Simulation summary

At the PBE level, orthorhombic Hf$_{2}$SrBaO$_{6}$ (space group Imm2) (remark: without LO-TO splitting) shows a top zone-centre optical mode of 790 cm^-1.
According to SevenNet-0 (machine-learned potential), orthorhombic VTi$_{2}$WO$_{8}$ (space group C222) (remark: doubtful: it relaxed to a cell whose proportions differ from the given one's by over 8%; without LO-TO splitting) has a top zone-centre optical mode of 811 cm^-1.
According to PW91, hexagonal PbGe$_{2}$C (space group P$\bar{6}$m2) (remark: doubtful: differences from other cells or methods may come from unequal k-meshes, smearings or other settings; without LO-TO splitting) has a top zone-centre optical mode of 570 cm^-1.
According to PBE, orthorhombic Ta$_{2}$S$_{5}$ (space group Pmmn) (remark: doubtful: it relaxed to a cell whose proportions differ from the given one's by over 8%; without LO-TO splitting) has a top zone-centre optical mode of 539 cm^-1.
According to PBE, orthorhombic PdLi$_{2}$O$_{2}$ (space group Immm) (remark: without LO-TO splitting) has a top zone-centre optical mode of 594 cm^-1.
According to MACE-MPA-0 (machine-learned potential), Re3Si (space group Pm-3n) (remark: without LO-TO splitting) has a top zone-centre optical mode of 320 cm^-1.
According to PBE+D3(BJ), hexagonal B$_{4}$N$_{3}$P (space group P$\bar{6}$m2) (remark: without LO-TO splitting) has a top zone-centre optical mode of 1660 cm^-1.
According to SevenNet-l3i5 (machine-learned potential), cubic Rh$_{3}$Ru$_{5}$ (space group Im$\bar{3}$m) (remark: without LO-TO splitting) has a top zone-centre optical mode of 211 cm^-1.
At the PBEsol level, MgGeN2 (space group R3m) (+1.5% biaxial strain in the (0001) plane) (remark: without LO-TO splitting) shows a top zone-centre optical mode of 805 cm^-1.
At the PET-MAD-S 1.6 (machine-learned potential) level, monoclinic Zn$_{10}$SSe$_{8}$Te (space group Cm) (remark: without LO-TO splitting) shows a top zone-centre optical mode of 289 cm^-1.
Experiment gives unstrained BN (hexagonal, AA' stacking, P63/mmc) a highest zone-centre phonon of 1367 cm⁻¹ (infrared spectroscopy). According to rev-vdW-DF2, h-boron nitride (+1.5% uniaxial strain along [0001]) (remark: without LO-TO splitting) has a top zone-centre optical mode of 1345 cm^-1.
At the MACE-MPA-0 (machine-learned potential) level, orthorhombic Ga$_{2}$PAs (space group Pmn2$_{1}$) (+2% biaxial strain in the (001) plane, other dimensions held) (remark: without LO-TO splitting) shows a top zone-centre optical mode of 327 cm^-1.
At the PET-OMat-S (machine-learned potential) level, hexagonal CrTiSb (space group P$\bar{6}$2m) (remark: without LO-TO splitting) shows a top zone-centre optical mode of 281 cm^-1.
At the PBEsol level, cubic Sn$_{3}$Y (space group Fm$\bar{3}$m) (at 2 GPa) (remark: without LO-TO splitting) shows a top zone-centre optical mode of 116 cm^-1.
According to PBEsol, ThPt2Si2 (space group I4/mmm) (-2.4% biaxial strain in the (100) plane) (remark: without LO-TO splitting) has a top zone-centre optical mode of 466 cm^-1.
At the PBEsol level, In2GaPAs2 (space group Cm) (-2% biaxial strain in the (001) plane) (remark: without LO-TO splitting) shows a top zone-centre optical mode of 355 cm^-1.
At the LDA level, trigonal B$_{3}$PAsSb (space group P3m1) (remark: without LO-TO splitting) shows a top zone-centre optical mode of 764 cm^-1.
As measured, GaP (F-43m) has a highest zone-centre phonon of 367.3 cm⁻¹ (zinc blende, 300 K, Raman scattering). At the PBEsol level, zinc-blende GaP (space group F-43m) (remark: without LO-TO splitting) shows a top zone-centre optical mode of 357 cm^-1.
At the PBEsol level, hcp Ru (space group P63/mmc) (-2.4% biaxial strain in the (11-20) plane) (remark: without LO-TO splitting) shows a top zone-centre optical mode of 310 cm^-1.
At the MACE-MPA-0 (machine-learned potential) level, monoclinic hafnium germanate (space group P2$_{1}$/c) (remark: without LO-TO splitting) shows a top zone-centre optical mode of 759 cm^-1.
According to PBE, trigonal InScYN$_{3}$ (space group P3m1) (remark: without LO-TO splitting) has a top zone-centre optical mode of 574 cm^-1.
According to r²SCAN, ThTc2Si2 (space group I4/mmm) (-0.8% biaxial strain in the (001) plane) (remark: without LO-TO splitting) has a top zone-centre optical mode of 387 cm^-1.
At the SevenNet-l3i5 (machine-learned potential) level, monoclinic NbGaK$_{8}$O$_{8}$ (space group C2/m) (remark: without LO-TO splitting) shows a top zone-centre optical mode of 710 cm^-1.
In the lab, BAs (F-43m) shows a highest zone-centre phonon of 698 cm⁻¹ (zinc blende, single crystal, 294 K, Raman spectroscopy). At the PBE level, cubic BAs (space group F-43m) (remark: without LO-TO splitting) shows a top zone-centre optical mode of 679 cm^-1.